Calculated properties

With GGA-PBEsol, we obtain for rock-salt TlBr in Fm-3m a mean electronic relative permittivity of 5.374, a long-wavelength refractive index (mean over directions) of 2.318 and a birefringence (extraordinary less ordinary index) of 0.000. In the lab, TlBr (Pm-3m) shows an electronic permittivity of 5.4 (table mostly at 300 K) and a refractive index of 2.418 (at 589 nm).

Calculations on PS2ScSe2 in C2 with N12 (remark: doubtful) yield a mean electronic relative permittivity of 7.120 and a long-wavelength refractive index (mean over directions) of 2.668.

With BLYP, we obtain for BeCN2 in I-42d a mean electronic relative permittivity of 3.603, a long-wavelength refractive index (mean over directions) of 1.898 and a birefringence (extraordinary less ordinary index) of 0.513.

Calculations on O12Pb5Sn3 in P1 (-0.5% biaxial strain in the (001) plane) with r²SCAN (remark: doubtful) yield a mean electronic relative permittivity of 6.284 and a long-wavelength refractive index (mean over directions) of 2.507.

With GGA-PBEsol, we obtain for CaZn3SeTe3 in R3m (remark: doubtful) a mean electronic relative permittivity of 7.512 and a long-wavelength refractive index (mean over directions) of 2.741.

Calculations on Sr2ScNbO6 in R-3 with N12 yield a mean electronic relative permittivity of 4.841, a long-wavelength refractive index (mean over directions) of 2.200 and a birefringence (extraordinary less ordinary index) of -0.018.

With r²SCAN, we obtain for Mg3S4TeZn2 in P1 a mean electronic relative permittivity of 4.758 and a long-wavelength refractive index (mean over directions) of 2.181.

With GGA-PBEsol, we obtain for F6Fr2GaNa in Fm-3m a mean electronic relative permittivity of 2.518, a long-wavelength refractive index (mean over directions) of 1.587 and a birefringence (extraordinary less ordinary index) of 0.000.

Calculations on AsMgPSi in Cc with GGA-PBEsol (remark: doubtful) yield a mean electronic relative permittivity of 9.590 and a long-wavelength refractive index (mean over directions) of 3.097.

Calculations on cubic perovskite barium zirconate with DFT-LDA yield a mean electronic relative permittivity of 4.918, a long-wavelength refractive index (mean over directions) of 2.218 and a birefringence (extraordinary less ordinary index) of 0.000. Measurements on it find an electronic permittivity of 4.

With GGA-PBEsol, we obtain for LiYAuGa in F-43m (remark: doubtful) a mean electronic relative permittivity of 23.21 and a long-wavelength refractive index (mean over directions) of 4.817.

With r²SCAN, we obtain for F6GaInKNa in F-43m a mean electronic relative permittivity of 2.636, a long-wavelength refractive index (mean over directions) of 1.624 and a birefringence (extraordinary less ordinary index) of 0.000.

With GGA-PBEsol, we obtain for CdSeTe3Zn3 in R3m (remark: doubtful) a mean electronic relative permittivity of 8.808 and a long-wavelength refractive index (mean over directions) of 2.968.

With r²SCAN, we obtain for Cd2Mg4Se5Te in P1 a mean electronic relative permittivity of 4.997 and a long-wavelength refractive index (mean over directions) of 2.235.

Calculations on B2O6PbZr in R-3 with GGA-PBEsol yield a mean electronic relative permittivity of 4.320, a long-wavelength refractive index (mean over directions) of 2.078 and a birefringence (extraordinary less ordinary index) of -0.115.

Calculations on MgP2Rb4 in R-3m with GGA-PBEsol (remark: doubtful) yield a mean electronic relative permittivity of 5.406 and a long-wavelength refractive index (mean over directions) of 2.325.

Calculations on BeSSe2Zn2 in Imm2 with GGA-PBEsol yield a mean electronic relative permittivity of 6.592 and a long-wavelength refractive index (mean over directions) of 2.567.

Calculations on As2CaSr2 in P-3m1 with GGA-PBEsol (remark: doubtful) yield a mean electronic relative permittivity of 9.507 and a long-wavelength refractive index (mean over directions) of 3.083.

With GGA-PBEsol, we obtain for AlIn3P4 in I-42m (-1.6% biaxial strain in the (100) plane) (remark: doubtful) a mean electronic relative permittivity of 10.20 and a long-wavelength refractive index (mean over directions) of 3.194.

Calculations on ZnCN2 in R-3m with GGA-PBEsol yield a mean electronic relative permittivity of 5.023, a long-wavelength refractive index (mean over directions) of 2.241 and a birefringence (extraordinary less ordinary index) of 0.865.

With GGA-PBEsol, we obtain for In2P2S2SeTe5 in P1 (-0.5% uniaxial strain along [010]) (remark: doubtful) a mean electronic relative permittivity of 12.22 and a long-wavelength refractive index (mean over directions) of 3.496.

Calculations on BiFTe in P63mc (+1% biaxial strain in the (0001) plane) with r²SCAN+D3(BJ)-ATM yield a mean electronic relative permittivity of 8.163 and a long-wavelength refractive index (mean over directions) of 2.857.

Calculations on Br6CsHgY in P312 (at 1 GPa) with GGA-PBEsol yield a mean electronic relative permittivity of 3.679, a long-wavelength refractive index (mean over directions) of 1.918 and a birefringence (extraordinary less ordinary index) of -0.144.

With GGA-PBEsol, we obtain for SSe2TeZn4 in I-42m (remark: doubtful) a mean electronic relative permittivity of 7.591 and a long-wavelength refractive index (mean over directions) of 2.755.

With GGA-PBEsol, we obtain for Au2Na2O4PbSn in C2 (remark: doubtful) a mean electronic relative permittivity of 9.439 and a long-wavelength refractive index (mean over directions) of 3.072.

With DFT-LDA, we obtain for CaCdBr2 in R-3m a mean electronic relative permittivity of 4.150, a long-wavelength refractive index (mean over directions) of 2.037, a birefringence (extraordinary less ordinary index) of -0.245 and a lowest optical phonon at the zone centre (negative if imaginary) of 24.61 cm⁻¹.

Calculations on Ge2MgO8Zn3 in Cm with GGA-PBEsol yield a mean electronic relative permittivity of 4.595 and a long-wavelength refractive index (mean over directions) of 2.144.

With GGA-PBEsol, we obtain for AgAt4In in I-4 (+0.8% biaxial strain in the (001) plane) (remark: doubtful) a mean electronic relative permittivity of 6.339 and a long-wavelength refractive index (mean over directions) of 2.518.

Calculations on Ag2AuF6Li3 in C2/m with AK13 yield a mean electronic relative permittivity of 3.629 and a long-wavelength refractive index (mean over directions) of 1.905.

Calculations on CaO3SSr3 in Pm-3m with SG4 yield a mean electronic relative permittivity of 4.388, a long-wavelength refractive index (mean over directions) of 2.095 and a birefringence (extraordinary less ordinary index) of 0.000.

With r²SCAN, we obtain for AsAuKRb in P21/m (remark: doubtful) a mean electronic relative permittivity of 6.209 and a long-wavelength refractive index (mean over directions) of 2.492.

Calculations on Au2CsF8K in Imm2 (on the lattice of CsRbAu2F8) with r²SCAN yield a mean electronic relative permittivity of 2.424 and a long-wavelength refractive index (mean over directions) of 1.557.